Calculated properties

At the r2SCAN+rVV10 shifted to the HSE06 gap level, monoclinic Br4STaTl in No. 5 shows a n_∞ of 2.32, a clamped-ion dielectric permittivity ε(∞) of 5.40, a refractive index at 589 nm of 2.49, an optical anisotropy Δn in the long-wavelength limit of 0.192, a Δn(589 nm) of 0.237 and a constringence of 9.8.
At the r2SCAN level, monoclinic AgAl2Cu2Zn2 in No. 12 shows an average Bader volume of Cu of 14.2 Å3, an average Bader volume of Ag of 20.4 Å3, an average Bader volume of Zn of 13.8 Å3 and an average Bader volume of Al of 10.7 Å3.
According to r2SCAN, La3Ni4Al4 in I-43m has an ε″ (interband, 3 eV) of 14 and an ε″ (interband, 5 eV) of 7.1.
According to r2SCAN, tetragonal Ag4Ga3Sr2Zn in No. 115 has an ε″ (interband, 0.5 eV) of 75, an ε″ (interband, 0.75 eV) of 44, an ε″ (interband, 1 eV) of 34, an ε″ (interband, 1.25 eV) of 25, an ε″ (interband, 1.5 eV) of 22 and an ε″ (interband, 2 eV) of 12.
At the HSE06 level, trigonal Se2Te in No. 164 shows a computed VBM–CBM gap of 0.33 eV.
At the r2SCAN level, tetragonal NiPTa4 in No. 97 shows an average Ta Bader charge of 0.71 e, an average Ni Bader charge of -1.18 e and an average P Bader charge of -1.67 e.
At the r2SCAN level, orthorhombic CaGaMg14 in No. 38 shows a single-crystal elastic constant C44 of 7.6 GPa, a single-crystal elastic constant C55 of 18.3 GPa and a single-crystal elastic constant C66 of 13.6 GPa.
According to r2SCAN+rVV10 shifted to the HSE06 gap, monoclinic C10H10Cl2CoN2O2 in No. 15 has a n_∞ of 1.72, a clamped-ion dielectric permittivity ε(∞) of 2.97, a refractive index at 589 nm of 1.76, an optical anisotropy Δn in the long-wavelength limit of 0.354, a Δn(589 nm) of 0.389 and a constringence of 31.
At the r2SCAN level, α-BaZr(PO4)2 in C2/m shows an electron DOS effective mass of 4.3 mₑ, an effective density of states in the conduction band at 300 K of 2.3e+20 cm⁻³, an energy separation to the next conduction band of 0.23 eV, a hole effective mass of 3.3 mₑ, a DOS effective mass m*_DOS (holes) of 7.2 mₑ and an effective density of states in the valence band at 300 K of 4.8e+20 cm⁻³.
According to r2SCAN+U, trigonal CsMoO8S2 in No. 147 has a shear modulus of 18.8 GPa, a Young's modulus E of 45.9 GPa, a Poisson's coefficient ν of 0.22, a ρ of 3.66 g/cm³, a B of 26.5 GPa and an elastic anisotropy (universal index) of 0.54.
At the r2SCAN with spin–orbit coupling level, AgNbMoO6 in P-31c shows an energy separation of the spin-split valence bands of 0.00 meV, a spin-splitting coefficient α_VB of 0.00 eV Å, a spin-splitting energy ΔE (CB) of 0.00 meV and a spin-splitting parameter α of the conduction band of 0.00 eV Å.
According to r2SCAN, hexagonal AuMg4Y in No. 189 has an electron population outside the atomic regions per formula unit of 0.24.
At the r2SCAN+rVV10 level, trigonal CaCl6RbRh in No. 149 shows an effective mass of electrons of 8.20 mₑ.
At the r2SCAN shifted to the HSE06 gap level, trigonal NpO6PdSr in No. 163 shows a real part of the refractive index at 589 nm with the electric field perpendicular to c of 2.43 and a refractive index along the c axis at 589 nm of 2.13.
At the r2SCAN level, tetragonal La2Pd3SnZn4 in No. 115 shows a number of electrons in occupied 3d states per Zn atom of 10, a band center ε_3d − E_F of occupied Zn states of -7.42 eV, a number of electrons in occupied 5s states per Sn atom of 1.5, a band center ε_5s − E_F of occupied Sn states of -7.69 eV, a number of electrons in occupied 5p states per Sn atom of 3.3 and a band center ε_5p − E_F of occupied Sn states of -3.00 eV.
At the r2SCAN+rVV10 level, C7H7BN2O in P21/c shows an average Bader volume of C of 10.8 Å3, an average Bader volume of H of 5.3 Å3, an average Bader volume of B of 2.3 Å3, an average Bader volume of O of 18.5 Å3 and an average Bader volume of N of 14.3 Å3.
According to r2SCAN+U shifted to the HSE06 gap, trigonal AgCl6LiU in No. 163 has a direct absorption onset at α = 1 μm⁻¹ of 3.13 eV, a computed optical absorption onset relative to E_g of 0.06 eV, a direct absorption onset at α = 10 μm⁻¹ of 3.88 eV, a direct optical absorption coefficient α at λ = 589 nm of 0.00 per μm and a maximum theoretical PV efficiency for a 0.5-micrometer-thick absorber (direct absorption only) of 2.0 %.
Measurements on PtC6N4H12Cl2 (P-1) find a volume of 11.15 Å³/atom (100 K, diffraction). At the r2SCAN+rVV10 level, triclinic PtC6N4H12Cl2 in No. 2 shows a mean atomic volume of 10.6 A^3/atom.
According to r2SCAN+rVV10, monoclinic GeRbS3Tl in No. 12 has a minimum germanium–sulfur bond distance d_min of 2.16 Å, a minimum thallium–sulfur bond distance d_min of 2.96 Å and a minimum rubidium–sulfur bond distance d_min of 3.34 Å.
At the r2SCAN level, rhombohedral C3N3OZr8 in No. 166 shows an absorption cross section per unit volume of a small sphere in water from 400 to 700 nm of 26 μm²/μm³ and an absorption cross section per unit volume of a small sphere in water from 700 to 1350 nm of 6.4 μm²/μm³.
According to r2SCAN, monoclinic InTe2Y in No. 12 has a r²SCAN bandgap excluding SOC of 0.82 eV.
At the r2SCAN+rVV10 level, orthorhombic F6Hg2Ta in No. 65 shows an ε″ (interband, 3 eV) of 0.03 and an ε″ (interband, 5 eV) of 0.60.
According to r2SCAN+rVV10, InSb2Te4 in Cmcm has a computed VBM–CBM gap of 0.00 eV.
According to r2SCAN, orthorhombic Mg4PdSr in No. 51 has a bulk resistivity times mean free path along the axis where the product is largest of 21.1 ×10⁻¹⁶ Ω m².